DFT results

Within r2SCAN meta-GGA, NiPd₂Sn₄ (Cm) (-3% biaxial strain in the (010) plane) is found to have a lattice constant a of 12.26 Å, a lattice constant b of 4.315 Å, a lattice constant c of 5.249 Å, a density of 9.227 g/cm³, a mean distance to the nearest neighbour of 2.654 Å and a shortest distance from Ni to its first shell of neighbours of 2.638 Å.
Within PET-OMAD-S (machine-learned potential), Sn₄Si₇C (Pm) (-2% biaxial strain in the (010) plane) is found to have a volume of 21.5 Å³ per atom.
In2ZnN (Cmcm) (+3% uniaxial strain along [100]) was studied in DFT (PBEsol), where its volume equals 17.0 Å³ per atom.
AuTl (Pnma) was studied in HSE06 hybrid DFT, where its formation energy equals 0.00 eV per atom.
SiBi4Te7 (P-3m1) was studied in r²SCAN+rVV10, where its calculated smallest direct gap equals 0.743 eV.
ScHfZr₂N₄ (P2/m) was studied in r2SCAN meta-GGA, where its formation energy equals -2.03 eV per atom.
Within SCAN, Sc2MoS (R-3m) is found to have a density of states within about 0.2 eV of the Fermi level of 0.741 states/eV per atom, a mean Fermi velocity of 2.664 10⁵ m/s, a spin polarisation near the Fermi level of -8.75 % and a largest spin moment on one atom of 0.708 μB.
When NbPd3 (I4/mmm) is measured, the volume is 14.90 Å³/atom (diffraction). Within DFT (PBEsol), D022 NbPd₃ (I4/mmm) is found to have a volume of 15.0 Å³ per atom.
Within DFT (PBEsol), B2 MnPd (remark: not the ground state) is found to have a magnetic moment of 2.19 μB per atom.
Within r²SCAN+rVV10, FeGe2C6P6 (P-3) (on the lattice of FePb2C6P6) is found to have a shear modulus (Hill average) of 7.44 GPa, a Young's modulus (Hill average) of 8.94 GPa, an elastic constant C11 of 15.42 GPa, an elastic constant C12 of -6.98 GPa and an elastic constant C13 of -2.19 GPa.
Within SCAN+rVV10, Co2Ag3Al3 (P4/mmm) (at 10 GPa) is found to have a calculated band gap of 0.00 eV.
As measured, SiAs (C2/m) has a band gap of 1.45 eV (powder, diffuse reflectance). silicon arsenide (R3m) was studied in DFT-LDA, where its calculated band gap equals 0.20 eV.